Calculated properties

When hcp magnesium [P6_3/mmc, hexagonal] is calculated with r2SCAN, the enthalpy of formation is 0.00 eV per atom.
When CrB (Cmcm) is measured, the formation enthalpy is -75.4 kJ/mol (orthorhombic). We ran the RPA on formation and cohesion (on r2SCAN's orbitals) on CrB (chromium monoboride) [Cmcm, orthorhombic] and found that its formation energy in the random phase approximation is -0.48 eV per atom and its cohesive energy E_coh from ACFDT-RPA is 5.09 eV per atom.
We ran Meep, on r2SCAN+rVV10 on NbRh8 [I4/mmm, tetragonal] and found that its extinction ratio of the wire grid at 365 nm is 35.7 dB and its wire-grid transmission for the passed polarisation at 365 nm is 76 %.
When CaScBi [P4/nmm] is calculated with r2SCAN, the enthalpy of formation is -0.79 eV per atom.
When Ni2P2O7 (nickel pyrophosphate) [C2/m, monoclinic] is calculated with r2SCAN, the energy separation from the first inflection point to the first maximum is 0.5 eV.
We ran HSE06 on PrPS [Pnma, orthorhombic] (remark: 4f levels left out) and found that its calculated lowest direct bandgap is 1.23 eV.
When Hf5O2 [C2/c, monoclinic] is calculated with r2SCAN, the magnetic moment per atom is 0.00 μB/atom.
We ran HSE06 on CaTiGeO5 [C2/c, monoclinic] and found that its calculated lowest direct bandgap is 4.53 eV.
When NaPt4Ge2 [P4_2/mnm, tetragonal] is calculated with r2SCAN, the mean atomic volume is 17.0 Å³/atom.
Measurements on MgSiP2 (I-42d) find an electronic permittivity of 7.423 (single crystal, in the basal plane, ellipsometry). When chalcopyrite MgSiP2 [I-42d] is calculated with r2SCAN+rVV10 with independent particles and HSE06's gap, the spread in the absorption edge across light polarizations is 0.31 eV, the high-frequency dielectric constant ε_∞ in the independent-particle approximation is 7.69, the maximum theoretical power conversion efficiency (PCE) of a solar absorber layer 500 nm thick is 4.5 % and the optical absorption coefficient α at 589 nm is 0.00 per μm.
When YNiC [P42/mmc] is calculated with r2SCAN, the intrinsic resistivity at 300 K is 8.9 μΩ-cm.
We ran r2SCAN+rVV10 on Sb(TeO3)Cl [Pnma] and found that its enthalpy of formation is -1.26 eV per atom.